| formula | space group | system | functional | remark | result | measured |
|---|---|---|---|---|---|---|
| TaTiSi4(110) | F222, orthorhombic | 4.1 Å thick film | r2SCAN meta-GGA | doubtful | average DOS within approximately ±0.2 eV of the Fermi level 0.622 states/eV per atom | - |
| cubic niobium carbide(001) | - | 11.2 Å thick film | r2SCAN meta-GGA | - | average DOS within approximately ±0.2 eV of the Fermi level 0.346 states/eV per atom | - |
| Ti2ZrN3(10-10) | P-3m1, trigonal | 5.3 Å thick film | DFT (PBE) | - | average DOS within approximately ±0.2 eV of the Fermi level 0.541 states/eV per atom | - |
| Ru2Al3 | I4/mmm | (001) surface, 14.3 Å film | DFT (PBE) | doubtful | average DOS within approximately ±0.2 eV of the Fermi level 0.210 states/eV per atom | - |
| Ge3Si2C(010) | Cm, monoclinic | 5.4 Å thick film | DFT (PBE) | - | average DOS within approximately ±0.2 eV of the Fermi level 0.390 states/eV per atom | - |
| Bi2Ca | - | slab model of the (001) surface, t ≈ 9 Å, outermost Ca atoms replaced with Sr | DFT (PBEsol) | doubtful | average DOS within approximately ±0.2 eV of the Fermi level 0.444 states/eV per atom | - |
| iron oxychloride (FeOCl) | Pmmn, orthorhombic | two-dimensional (2D) nanosheet, 3 layers thick | rVV10 | not the ground state | average DOS within approximately ±0.2 eV of the Fermi level 0.957 states/eV per atom; electron spin polarization in an energy window around EF -44.57 %; maximum local spin moment 3.141 μ_B | - |
| diiron boride (Fe2B) | I4/mcm, tetragonal | - | r2SCAN meta-GGA | - | average DOS within approximately ±0.2 eV of the Fermi level 0.484 states/eV per atom; electron spin polarization in an energy window around EF -36.16 %; maximum local spin moment 2.325 μ_B | ordered moment = 1.9 μB (tetragonal CuAl2-type, for Fe) |
| ordered In0.75Ga0.25Te(010) | P-1, triclinic | 20.9 Å thick film | DFT (PBEsol) | - | average DOS within approximately ±0.2 eV of the Fermi level 0.349 states/eV per atom | - |
| AuInSn | R-3m | - | DFT (PBEsol) | - | average DOS within approximately ±0.2 eV of the Fermi level 0.365 states/eV per atom | - |
| RuNi | P4/mmm | - | BLYP | - | average DOS within approximately ±0.2 eV of the Fermi level 1.418 states/eV per atom; mean Fermi speed 3.643 10⁵ m/s | - |
| GaAu | Pnma, orthorhombic | - | PBE+D4 | - | average DOS within approximately ±0.2 eV of the Fermi level 0.270 states/eV per atom | - |